With G0W0@r²SCAN (with r²SCAN's spin-orbit coupling added), we obtain for KSbO3 in Fd-3m, cubic a computed G0W0+SOC direct band gap of 4.32 eV and a computed G0W0+SOC direct–fundamental gap difference of 0.29 eV.
With r2SCAN, we obtain for a Ca3La2Zr3S12(11-21) slab in P-62m, hexagonal a surface energy of 0.73 J m-2.
With r2SCAN, we obtain for the (012) surface of Ba24Sr11ZnO36 in Pm a surface energy of 0.59 J m-2.
Calculations on the (100) surface of Ni7PdSi8 in P-1 (no spin) with r2SCAN yield a surface energy of 1.77 J m-2.
Calculations on VFeAs2 in Pbcn, orthorhombic with r2SCAN yield an elastic shear modulus of 72 GPa and a Young's modulus (Y) of 173 GPa.
Calculations on a BaPdIn2Ge(112) slab in I4mm, tetragonal with r2SCAN yield an Ead (intact H2O, r2SCAN) of -0.65 eV.
With HSE06, as a correction to r²SCAN, we obtain for the (111) surface of La3YO6 in Ia-3 (against: InP) an IP_HSE06 of 5.95 eV and an EA (HSE06) of 1.40 eV.
With r²SCAN+rVV10, we obtain for MgGe2O5 in P-1, triclinic a magnetic moment of 0.00 Bohr magnetons per atom.
With r2SCAN, we obtain for a CsCl-type ScAl(211) slab a work function of 3.46 eV.
Calculations on ZnInGaO4 in Imma, orthorhombic with r2SCAN yield a magnetic moment of 0.00 Bohr magnetons per atom.
With r²SCAN+U, we obtain for a La2ZnNiO6(11-2) slab in P21/c, monoclinic (on: anion) a ΔE_H* (anion site) of -2.50 eV.
With r2SCAN, we obtain for layered perovskite Sr2MoO4 in I4/mmm, tetragonal an elastic shear modulus of 76 GPa and a Young's modulus (Y) of 193 GPa.
Calculations on spinel HgAl2Se4 with r²SCANh yield an atomic volume of 22.9 Å³ per atom. Experimentally, HgAl2Se4 (I-4) has a volume of 24.99 Å³/atom (diffraction).
Calculations on K2PtSe2 in Immm, orthorhombic with DD-r²SCANH with spin-orbit coupling yield a computed bandgap energy of 2.40 eV.
With r2SCAN, we obtain for a nitrogen interstitial defect (N_i) in β-Nb2C a binding energy Eb of one inserted N atom of 2.20 eV, an effective volume of one added nitrogen atom of 2.3 Å³ and a change in total magnetic moment of the cell on adding one N atom of 0.00 μB.
Calculations on Ga5P3Te3 in Cc, monoclinic with HSE06 yield a computed smallest direct gap of 0.93 eV, a theoretical density of 5.01 g/cm^3 and an E_hull (compound itself excluded from the hull) of 38 meV/atom.
With r²SCAN+rVV10, we obtain for CdZn4Se4S in Imm2 an atomic volume of 22.9 Å³ per atom.
Calculations on InAsSe3 in R3m, rhombohedral with r²SCAN+rVV10 yield a theoretical density of 5.85 g/cm^3, an E_hull (compound itself excluded from the hull) of 27 meV/atom and an energy of cohesion of 3.14 eV atom⁻¹.
With r2SCAN, we obtain for Mg2Rh3P in Cmmm (no spin) a formation energy of -0.62 eV atom⁻¹.
With r²SCAN+rVV10, we obtain for Cs2Te in Pnma, orthorhombic a bulk modulus of 9 GPa.
Calculations on Ag2PbSeS2 in Cmc21, orthorhombic with HSE06 with spin-orbit coupling yield a HSE06+SOC band gap of 0.24 eV.
Calculations on Cs3Te22 in I4/m, tetragonal with r²SCAN+rVV10 yield an atomic volume of 37.4 Å³ per atom.
Calculations on Gd3Pd4Si4 in Immm, orthorhombic with r²SCAN+rVV10 yield a bulk modulus of 123 GPa.
With LDA, we obtain for BaIn2 in Imma (compare: elements) a computed Eg (LDA) of 0.00 eV.
Calculations on a LaAsO3(11-1) slab in P21/m, monoclinic with r2SCAN yield an Ead (intact H2, r2SCAN) of -0.09 eV.
With HSE06, we obtain for CsGaS2-mC16 a computed smallest direct gap of 4.30 eV and a computed band-gap energy (incl. SOC) of 4.29 eV.
Calculations on Sr2LaBiO6 in P21/c, monoclinic with HSE06 yield a computed bandgap energy of 3.53 eV.
With r2SCAN, we obtain for Y2Ge2O7 in P43212 an atomic volume of 13.1 Å³ per atom. Measurements on Y2Ge2O7 (P43212) find a volume of 13.02 Å³/atom (diffraction).
With r²SCAN+rVV10, we obtain for Cu2BeSnSe4 in I-4 an atomic volume of 21.3 Å³ per atom.
Calculations on LaGeSbO6 in P312 with r2SCAN yield a bulk modulus of 154 GPa.
Calculations on LaAlGe2O7 in P21/c, monoclinic with r²SCAN+rVV10 yield an elastic shear modulus of 64 GPa and a Young's modulus (Y) of 167 GPa.
Calculations on a La8MnIr24Ga15(021) slab in Cmm2, orthorhombic with r2SCAN yield a surface energy of 1.75 J m-2.